{"compound": "Sn2AsF", "space_group": "Pmn21, #31", "system": "1.5 GPa", "method": "rev-vdW-DF2", "distance from As to its farthest first-shell neighbor [angstrom]": 2.772, "volume strain ε_V [%]": -5.071}
{"compound": "Zn3V", "space_group": "Pm-3m, #221", "method": "rSCAN", "cell volume per atom [Å^3/atom]": 13, "measured": "volume 14.24 Å³/atom (diffraction)"}
{"compound": "CdHgSeTe", "space_group": "R3m, #160", "method": "GGA-PBEsol", "density of electronic states g(E) within roughly 0.2 eV on either side of the Fermi level [states/eV per atom]": 0.492, "⟨v_F⟩ [10⁵ m/s]": 5.377}
{"compound": "sodium hydroxide", "space_group": "R3m, #160", "system": "shear strain of +1.5% between the [0001] and [11-20] directions", "method": "GGA-PBEsol", "calculated band-gap energy [eV]": 3.4}
{"compound": "Pb7Zr10", "space_group": "P-31m, #162", "method": "BLYP", "density of electronic states g(E) within roughly 0.4 eV on either side of the Fermi level [states/eV per atom]": 0.694}
{"compound": "Ti2NbHfO8", "space_group": "Cmm2, #35", "system": "shear strain of +4.5% between the [100] and [001] directions", "method": "PBE+U", "magnetic moment per atom [Bohr magnetons per atom]": 0.0}
{"compound": "germanium telluride", "system": "two-dimensional structure", "method": "rev-vdW-DF2", "EA [eV]": 3.6}
{"compound": "Al6Ni2PtRh3", "space_group": "P4mm, #99", "system": "-0.75% (001) biaxial strain", "method": "r2SCAN+rVV10", "cell volume per atom [Å^3/atom]": 13}
{"compound": "Ga2InScN4", "space_group": "Pm, #6", "system": "uniaxial strain ∥ [100]: +3%", "method": "MACE-MPA-0 (machine-learned potential)", "cell volume per atom [Å^3/atom]": 14}
{"compound": "VNb2Ti2N5", "space_group": "R3m, #160", "system": "+1% (0001) biaxial strain", "method": "GGA-PBEsol", "density of electronic states g(E) within roughly 0.2 eV on either side of the Fermi level [states/eV per atom]": 0.475}
{"compound": "Cd2Sb2O7", "space_group": "Fd-3m", "method": "GGA-PBEsol", "theoretical density [g/cm^3]": 6.993, "average nearest-neighbour interatomic distance [angstrom]": 2.053, "unit cell dimension a [angstrom]": 10.33, "mean distance d_avg of the 6 nearest atoms from the Sb site [angstrom]": 1.984, "measured": "a = 10.18 Å (cubic, romeite type)"}
{"compound": "SbCo2GaO6", "space_group": "R3", "method": "PBE+U", "E_f [eV per atom]": -1.7}
{"compound": "TlZnScC2", "space_group": "P-4m2, #115", "method": "GGA-PBE", "cell volume per atom [Å^3/atom]": 17}
{"compound": "Mg3SeTe2", "space_group": "Imm2, #44", "system": "uniaxial strain ∥ [100]: +1.5%", "method": "GGA-PBEsol", "remark": "without LO-TO splitting", "highest optical phonon frequency at Γ [1/cm]": 278}
{"compound": "wurtzite ZnS", "space_group": "P63mc", "method": "GGA-PBEsol", "arithmetic mean of the Voigt and Reuss shear moduli [GPa]": 33.69, "Young's modulus E in the Hill approximation [GPa]": 88.37, "stiffness matrix element C11 [GPa]": 125.4, "stiffness matrix element C12 [GPa]": 59.40, "stiffness matrix element C13 [GPa]": 46.28, "measured": "shear modulus 33.3 GPa (single crystal), Young's modulus 87.3 GPa (single crystal), C11 131.2 GPa, C12 59 GPa (single crystal, ultrasonic), C13 45 GPa (single crystal, ultrasonic)"}
{"compound": "Ge2HfN4", "space_group": "Cc, #9", "system": "+1.5% (100) biaxial strain", "method": "B3LYP", "calculated E_g^dir [eV]": 3.085}
{"compound": "cobalt(II) selenide", "space_group": "P63/mmc, #194", "system": "4 GPa", "method": "PET-OMat-S (machine-learned potential)", "remark": "without LO-TO splitting", "highest optical phonon frequency at Γ [1/cm]": 241}
{"compound": "Au2Ag", "space_group": "Cmcm, #63", "system": "+1% biaxial strain parallel to (001), zero out-of-plane strain", "method": "PET-MAD-S 1.6 (machine-learned potential)", "E(ε) − E(0) [meV per atom]": 2.583, "mean in-plane normal stress in the tension-positive convention [GPa]": 2.284}
{"compound": "VHfO4", "space_group": "I-4m2, #119", "method": "GGA-PBE", "density of electronic states g(E) within roughly 0.2 eV on either side of the Fermi level [states/eV per atom]": 0.545, "spin polarization near E_F [%]": 98.98, "max. atomic spin moment m_s [μB]": 1.140}
{"compound": "SnHfSr2O6", "space_group": "Fm-3m, #225", "method": "r²SCAN", "cell volume per atom [Å^3/atom]": 14}
{"compound": "CsCu3S2", "space_group": "P-3m1", "method": "WC", "cell volume per atom [Å^3/atom]": 26}
{"compound": "VPb2O2F5", "space_group": "P-1, #2", "method": "PBE+U", "E_f [eV per atom]": -2.6}
{"compound": "PbBaCl6", "space_group": "R-3m, #166", "method": "SCAN", "effective mass of electrons [m_e]": 0.25}
{"compound": "AlLaTe3", "space_group": "I-4m2, #119", "method": "PET-OMat-S+D3(BJ) (machine-learned potential)", "cell volume per atom [Å^3/atom]": 36}
{"compound": "Mn4SeTe3", "space_group": "Pmm2, #25", "method": "rev-vdW-DF2", "cell volume per atom [Å^3/atom]": 25}
{"compound": "VNb3C4", "space_group": "Pm-3m, #221", "method": "GGA-PBEsol", "density of electronic states g(E) within roughly 0.2 eV on either side of the Fermi level [states/eV per atom]": 0.446, "arithmetic mean of the Voigt and Reuss shear moduli [GPa]": 222.8, "Young's modulus E in the Hill approximation [GPa]": 541.8, "stiffness matrix element C11 [GPa]": 722.5, "stiffness matrix element C12 [GPa]": 115.6, "stiffness matrix element C44 [GPa]": 180.8}
{"compound": "zinc arsenide", "space_group": "Pn-3m, #224", "method": "GGA-PBE", "cell volume per atom [Å^3/atom]": 21, "measured": "volume 19.61 Å³/atom (diffraction)"}
{"compound": "VTiHfN3", "space_group": "P3m1, #156", "system": "4 GPa", "method": "r²SCAN", "cell volume per atom [Å^3/atom]": 10}
{"compound": "Al4GeSiS10", "space_group": "Pmn21", "system": "+1.6% biaxial strain in the (001) plane", "method": "PET-OMat-S (machine-learned potential)", "cell volume per atom [Å^3/atom]": 22}
{"compound": "BaSeO", "space_group": "Cc, #9", "method": "GGA-PBEsol", "theoretical density [g/cm^3]": 5.251, "average nearest-neighbour interatomic distance [angstrom]": 2.136, "unit cell dimension a [angstrom]": 7.294, "b [angstrom]": 5.183, "c-axis lattice parameter [angstrom]": 8.545, "lattice parameter β (conventional cell) [degrees]": 114.5}
{"compound": "HfTiN2", "space_group": "Pmmn", "system": "-3% biaxial strain in the (001) plane, other dimensions held", "method": "r²SCAN", "calculated band-gap energy [eV]": 0.0}
{"compound": "TiHf2S3Se3", "space_group": "Cm, #8", "system": "+1.5% (001) biaxial strain", "method": "HSE", "calculated E_g^dir [eV]": 1.028}